r2SCAN50 predicts that Ca3N2 (No. 194) has a calculated smallest direct gap of 4.830 eV. Measurements on Ca3N2 (α, anti-bixbyite, Ia-3) find a band gap of 1.55 eV. GFN1-xTB (tight binding) predicts that Ge5C3 (No. 121) has a calculated smallest direct gap of 0.561 eV. PBE0-1/3+SOC gives FrBiBr6 (No. 148) (under biaxial strain of +2.25% in the (11-20) plane) a calculated smallest direct gap of 2.559 eV. HSE06 gives Ba2AlBiO6 (Fm-3m) a calculated smallest direct gap of 1.386 eV. evGW@r2SCAN gives SrTe (No. 194) a calculated smallest direct gap of 3.991 eV. Measurements on SrTe (Fm-3m) find a smallest direct gap of 3.6 eV (optical spectroscopy). GLLB-SC gives ZnTe (No. 181) (under biaxial strain of -1.2% in the (11-20) plane) a calculated smallest direct gap of 0.711 eV. When unstrained ZnTe (F-43m) is measured, the band gap is 2.26 eV (298 K). HSE06 gives Ba2LaTaO6 (C2/m) (at 2.5 GPa) a calculated smallest direct gap of 5.290 eV. HSE06 gives TlNO3 (R3m) a calculated smallest direct gap of 4.697 eV. GW (G0W0 from PBEsol) predicts that CdHgZn2S4 (No. 111) has a calculated smallest direct gap of 1.731 eV. HSE12 gives Ag2CdGeS4 (No. 82) a calculated smallest direct gap of 2.289 eV. As measured, Ag2CdGeS4 (Pna21) has a band gap of 2.32 eV (UV/vis/NIR diffuse reflectance). DSH predicts that GaAl3P2Sb2 (No. 115) (uniaxial [001] strain of +2%, laterally clamped) has a calculated smallest direct gap of 1.616 eV. HSE06 gives Sc3GaAlN5 (No. 160) a calculated smallest direct gap of 3.693 eV and an orientationally averaged effective hole mass (harmonic average) of 0.719 mₑ.